Computed values

| Crystal | Symmetry | Functional | V/N [Å³ per atom] | experimental value |
|---|---|---|---|---|
| Ca4AgAuN2 | Amm2, orthorhombic | r²SCAN | 19.9 | - |
| Y5Pd2As | I4/mcm, tetragonal | r²SCAN | 24.6 | - |
| RbGaBP2O8(OH) | P21/c | r²SCAN | 12.2 | volume 12.10 Å³/atom (295 K, diffraction) |
| Ni3PdSe8 | C2/m, monoclinic | r2SCAN+rVV10 | 19.9 | - |
| GdRh2B2C | I4/mmm, tetragonal | r²SCAN | 12.4 | - |
| Fr2Mg2S3 | C2/m | r2SCAN+rVV10 | 30.1 | - |
| La6RuPdPt2 | R3, rhombohedral | r²SCAN | 30.7 | - |
| YBiTe | I4/mmm, tetragonal | r2SCAN+rVV10 | 29.6 | - |
| RbVS3 | Cmc21, orthorhombic | r2SCAN+rVV10 | 24.9 | - |
| La2Pd3P4 | P-4m2, tetragonal | r²SCAN | 19.0 | - |
| YPdCu | Cmcm, orthorhombic | r²SCAN | 18.6 | - |
| attakolite (CaMnAl4SiO3(PO4)3(OH)5) | - | r2SCAN+U | 9.4 | - |
| Na4TaN3 | Ibca, orthorhombic | r²SCAN | 14.7 | - |
| YCoB4 | Pbam | r²SCAN | 9.5 | - |
| K2CeCoO4 | I-4, tetragonal | r2SCAN+U | 17.3 | - |
| Sc3ZrPt2 | Pmc21, orthorhombic | r²SCAN | 20.4 | - |